Simulation summary

RbScO₂ (P6₃/mmc, No. 194) | G0W0 with spin-orbit coupling | theoretical bandgap energy: 5.97 eV
Zr₂N₂Te (Pnma, No. 62) | HSE06 hybrid DFT | theoretical bandgap energy: 0.70 eV
ordered InSb₀.₂₅As₀.₇₅ (Pmn2₁, No. 31) | HSE06 hybrid DFT | theoretical bandgap energy: 0.38 eV
VIO₅ (P2₁, No. 4) | HSE06 hybrid DFT | theoretical bandgap energy: 3.71 eV
Pr₂₃Mg₄Pt₇ (P6₃mc, No. 186) | r2SCAN meta-GGA (remark: 4f levels left out) | theoretical bandgap energy: 0.00 eV
CsTaW₃Te₂S₆ (P6₃/mmc, No. 194) | HSE06 hybrid DFT | theoretical bandgap energy: 1.62 eV
ScWO4Cl (P4/nmm) | GW (G0W0@r2SCAN) | theoretical bandgap energy: 6.30 eV
K₂MgSnS₄ (I4̄2m, No. 121) | HSE06 hybrid DFT | theoretical bandgap energy: 3.63 eV
TiSi₂N₄ (R3̄, No. 148) | HSE06 hybrid DFT | theoretical bandgap energy: 3.25 eV
Ca9Sb2Te6 (P-31m) | HSE06 hybrid DFT | theoretical bandgap energy: 1.28 eV
PaNi2Ga (Fm-3m) | r2SCAN meta-GGA | theoretical bandgap energy: 0.00 eV
PbSeO₄ (C2/c, No. 15) | an optimally tuned hybrid with spin-orbit coupling | theoretical bandgap energy: 4.94 eV; vs observed: PbSeO4 (P21/c): band gap = 4.3 eV (powder, diffuse reflectance)
AuSbP2F12 (Cmce), start: r²SCAN | GW (G0W0@r2SCAN) | theoretical bandgap energy: 7.84 eV
Sr₄YBi₂AlO₁₂ (P1̄, No. 2) | HSE06 hybrid DFT | theoretical bandgap energy: 3.00 eV
NaTaPd6 (P4/mmm) | r2SCAN meta-GGA | theoretical bandgap energy: 0.00 eV
MgNiO₂ (P4/m, No. 83) | HSE06 hybrid DFT | theoretical bandgap energy: 4.85 eV
Li₂MgAl₄Te₈ (P4̄, No. 81) | HSE06 hybrid DFT | theoretical bandgap energy: 2.56 eV
Bi₄Sb₃Cl₂₁ (R3, No. 146) | r2SCAN+rVV10 | theoretical bandgap energy: 2.72 eV
MgMo₃Se₄ (P1̄, No. 2) | r2SCAN meta-GGA | theoretical bandgap energy: 1.41 eV
Cs₂Ba₂Zn₃P₄ (P3̄m1, No. 164) | HSE06 hybrid DFT | theoretical bandgap energy: 0.50 eV
Rb2Cu3AlS4 (Ibam) | HSE06 hybrid DFT | theoretical bandgap energy: 3.01 eV
CsAgSiTe₃ (Cmcm, No. 63) | G0W0 with spin-orbit coupling | theoretical bandgap energy: 2.08 eV
ordered Na₂CuSb₀.₅P₀.₅ (Amm2, No. 38) | DD-r2SCANH with spin-orbit coupling | theoretical bandgap energy: 1.29 eV
Mo₃N₄ (R3̄m, No. 166) | r2SCAN meta-GGA | theoretical bandgap energy: 0.00 eV
Ca₂Sc₃Ge₄ (Pnma, No. 62) | r2SCAN meta-GGA | theoretical bandgap energy: 0.00 eV
EuAg₇ZnIn₇Te₁₂Se₄ (P1, No. 1) | HSE06 hybrid DFT | theoretical bandgap energy: 1.08 eV
Mg4HfTi3N8 (P2/m) | an optimally tuned hybrid with spin-orbit coupling | theoretical bandgap energy: 1.32 eV
LiLuF₄ (I4₁/a, No. 88) | HSE06 hybrid DFT | theoretical bandgap energy: 10.07 eV; vs observed: band gap = 11.0 eV (scheelite)
stannite Cu2CdSiTe4 (I-42m) | r2SCAN meta-GGA | theoretical bandgap energy: 0.74 eV
NaSr3SiS3 (P-42m) | HSE06 hybrid DFT | theoretical bandgap energy: 0.72 eV
NaAg₂Mg₂Ga₃S₈ (P4̄, No. 81) | HSE06 hybrid DFT | theoretical bandgap energy: 2.96 eV
10H-SiC (P3m1, No. 156) | HSE06 hybrid DFT | theoretical bandgap energy: 2.90 eV; vs observed: SiC (hexagonal, P63mc): band gap = 3.26 eV